Simulation summary

ZrHf2Cr3N6 (No. 38) by GGA-PBEsol → cell volume per atom 10.3 Å³ per atom
NiTmSb (No. 216) by PET-OMat-S (machine-learned potential) → cell volume per atom 20.7 Å³ per atom; vs measured: volume 20.26 Å³/atom (diffraction)
CdPbCs2Br6 (No. 25), -1.2% uniaxial strain along [010] by LDA → cell volume per atom 34.8 Å³ per atom
Al12CuIr3 (No. 25), at 2.5 GPa by r²SCAN → cell volume per atom 15.0 Å³ per atom
AuNiPdSn (P3m1) by GGA-PBE → cell volume per atom 18.7 Å³ per atom
CO2 (P6222) by GGA-PBE → cell volume per atom 8.3 Å³ per atom; vs measured: CO2 (Pa-3): volume 14.82 Å³/atom (150 K, diffraction)
galena (PbS), -1.2% uniaxial strain along [001] by PET-OMat-S (machine-learned potential) → cell volume per atom 26.8 Å³ per atom; vs measured: unstrained PbS (Fm-3m): volume 25.86 Å³/atom (120 K, diffraction)
ordered Ge0.8Sn0.2Se (No. 166) by MACE-MPA-0 (machine-learned potential) → cell volume per atom 23.6 Å³ per atom
cubic perovskite SnCsF3 by GGA-PBEsol → cell volume per atom 20.9 Å³ per atom; vs measured: SnCsF3 (P21/c): volume 22.72 Å³/atom (296 K, diffraction)
Ga6AgIr (No. 187), at 4 GPa by GGA-PBEsol → cell volume per atom 16.5 Å³ per atom
Ba2ZrTiO6 (Fm-3m), -1.5% uniaxial strain along [111] by CHGNet 0.3.0 (machine-learned potential) → cell volume per atom 14.1 Å³ per atom
Sn2SbTaO6 (No. 123), at 8 GPa by GGA-PBE → cell volume per atom 13.6 Å³ per atom
MoZrO4F2 (No. 47) by RPBE → cell volume per atom 16.5 Å³ per atom
bcc Nb by GFN1-xTB (tight binding) → cell volume per atom 19.1 Å³ per atom; vs measured: volume 17.98 Å³/atom (diffraction)
Pb4CI4 (No. 139) by PET-MAD-S 1.6 (machine-learned potential) → cell volume per atom 32.0 Å³ per atom
PdP2 (No. 15), +1.5% biaxial strain in the (001) plane by GGA-PBE → cell volume per atom 17.5 Å³ per atom
GeSi2 (No. 12), +1.5% biaxial strain in the (001) plane by PET-MAD-S 1.6 (machine-learned potential) → cell volume per atom 21.4 Å³ per atom
Li2RhScO4 (P-3m1) by SevenNet-0+D3(BJ) (machine-learned potential) → cell volume per atom 12.3 Å³ per atom
VTa2C3 (No. 15) by GGA-PBEsol → cell volume per atom 10.3 Å³ per atom
Sn3TiS7Te (No. 160), +0.75% biaxial strain in the (0001) plane by GGA-PBE → cell volume per atom 25.1 Å³ per atom
TaMo (R-3m) by GGA-PBEsol → cell volume per atom 16.3 Å³ per atom
ordered Cd0.5Zn0.5S (No. 156) by PET-MAD-S 1.6+D3(BJ) (machine-learned potential) → cell volume per atom 22.0 Å³ per atom
PdNiGe2 (Pmn21), +1.2% biaxial strain in the (001) plane by GGA-PBEsol → cell volume per atom 15.2 Å³ per atom
LuPO4 (No. 180) by GGA-PBEsol → cell volume per atom 13.6 Å³ per atom; vs measured: LuPO4 (I41/amd): volume 11.44 Å³/atom (298 K, diffraction)
VIn2CS (No. 187) by GGA-PBE → cell volume per atom 19.5 Å³ per atom
PtZnF6 (No. 148) by PET-OMat-S (machine-learned potential) → cell volume per atom 13.2 Å³ per atom; vs measured: volume 12.37 Å³/atom (diffraction)
cubic TiCaO3 (No. 221), started as Pm-3m by GGA-PBE → cell volume per atom 11.7 Å³ per atom; vs measured: TiCaO3 (Pnma): volume 11.18 Å³/atom (298 K, diffraction)
CrLiS2 (No. 164) by LDA → cell volume per atom 14.7 Å³ per atom; vs measured: volume 15.57 Å³/atom (diffraction)
TlCo3N (No. 221) by GGA-PBE → cell volume per atom 11.7 Å³ per atom
AlCsSeTe (No. 69) by PET-OMAD-S (machine-learned potential) → cell volume per atom 32.7 Å³ per atom
trigonal Se by GGA-PBE (remark: doubtful) → cell volume per atom 29.6 Å³ per atom; vs measured: volume 27.10 Å³/atom (diffraction)
In2Sc2YN5 (No. 44), +1% uniaxial strain along [100] by GGA-PBE → cell volume per atom 12.9 Å³ per atom